First-principles data

Calculations on zinc molybdate in #88 (under 12 GPa) with DFT-LDA (remark: without LO-TO splitting) yield a highest zone-center phonon of 853 cm⁻¹. In experiments on ZnMoO4 (P2/c) at ambient pressure, the highest zone-centre phonon is 878 cm⁻¹ (powder, FT-Raman).
Calculations on La2Ni3Ge in P-6m2 with DFT (PBEsol) (remark: without LO-TO splitting) yield a highest zone-center phonon of 250 cm⁻¹.
With DFT (PBEsol), we obtain for ScHfP2 in P4/mmm (remark: without LO-TO splitting) a highest zone-center phonon of 364 cm⁻¹.
Calculations on FeMnNi in #107 with MACE-MPA-0 (machine-learned potential) (remark: without LO-TO splitting) yield a highest zone-center phonon of 215 cm⁻¹.
Calculations on CaRuZn in #74 with PET-OMAD-S (machine-learned potential) (remark: without LO-TO splitting) yield a highest zone-center phonon of 243 cm⁻¹.
Calculations on LaRhSi in #129 with BLYP (remark: without LO-TO splitting) yield a highest zone-center phonon of 287 cm⁻¹.
With BLYP, we obtain for lithium peroxide in #136 (-0.8% uniaxial deformation along [100]) (remark: without LO-TO splitting) a highest zone-center phonon of 811 cm⁻¹. When unstrained LiO (P63/mmc) is measured, the highest zone-centre phonon is 790 cm⁻¹ (powder, Raman).
With r2SCAN meta-GGA, we obtain for BiF2Pb2SbZn2 in #99 (remark: without LO-TO splitting) a highest zone-center phonon of 209 cm⁻¹.
Calculations on MoTi5 in #2 with DFT (PBEsol) (remark: without LO-TO splitting) yield a highest zone-center phonon of 249 cm⁻¹.
With PET-MAD-S 1.6 (machine-learned potential), we obtain for Ag2MgSc3 in #123 (remark: without LO-TO splitting) a highest zone-center phonon of 262 cm⁻¹.
With r2SCAN meta-GGA, we obtain for GeLi2Se2Te in #44 (under biaxial strain of +1.5% in the (001) plane) (remark: without LO-TO splitting) a highest zone-center phonon of 353 cm⁻¹.
With DFT (PBEsol), we obtain for Pt5Ta in #65 (remark: without LO-TO splitting) a highest zone-center phonon of 182 cm⁻¹.
Calculations on N4RuTiW2 in #38 with PET-OMAD-S (machine-learned potential) (remark: without LO-TO splitting) yield a highest zone-center phonon of 645 cm⁻¹.
Calculations on Ba2CoO6Sb in #225 with r2SCAN meta-GGA (remark: not the ground state; doubtful: the run may have ended in a false, metastable or unconverged electronic or spin state; without LO-TO splitting) yield a highest zone-center phonon of 573 cm⁻¹.
Calculations on CN2O2Y2 in #164 (+2.25% [11-20]/[1-100] shear strain) with r2SCAN meta-GGA (remark: without LO-TO splitting) yield a highest zone-center phonon of 2138 cm⁻¹.
Calculations on rock-salt TiC in Fm-3m (+1.5% uniaxial strain along [001]) with PET-MAD-S 1.6 (machine-learned potential) (remark: without LO-TO splitting) yield a highest zone-center phonon of 475 cm⁻¹.
Calculations on As2CaMn2 in #11 with PET-OMat-S (machine-learned potential) (remark: without LO-TO splitting) yield a highest zone-center phonon of 271 cm⁻¹.
With DFT (PBEsol), we obtain for zinc-blende ZnO (+1.2% uniaxial deformation along [001]) (remark: without LO-TO splitting) a highest zone-center phonon of 389 cm⁻¹. As measured, unstrained ZnO (P63mc) has a highest zone-centre phonon of 551.7 cm⁻¹ (single crystal, 10 K, inelastic neutron scattering).
Calculations on Al2AsIn3Sb4 in #160 (with the lattice vectors of In3Ga2AsSb4) with DFT (PBEsol) (remark: without LO-TO splitting) yield a highest zone-center phonon of 345 cm⁻¹.
With r2SCAN meta-GGA, we obtain for HfO6Zr2 in #162 (remark: without LO-TO splitting) a highest zone-center phonon of 737 cm⁻¹.
Calculations on Cd5MgS4Te2 in #156 with r2SCAN meta-GGA (remark: without LO-TO splitting) yield a highest zone-center phonon of 357 cm⁻¹.
Calculations on CsFH in #12 with r2SCAN meta-GGA (remark: doubtful; without LO-TO splitting) yield a highest zone-center phonon of 4235 cm⁻¹.
With PET-OMAD-S (machine-learned potential), we obtain for HfPdSi in #12 (remark: without LO-TO splitting) a highest zone-center phonon of 462 cm⁻¹.
With SevenNet-l3i5 (machine-learned potential), we obtain for Hf2Ti3Rh in R-3m (remark: without LO-TO splitting) a highest zone-center phonon of 258 cm⁻¹.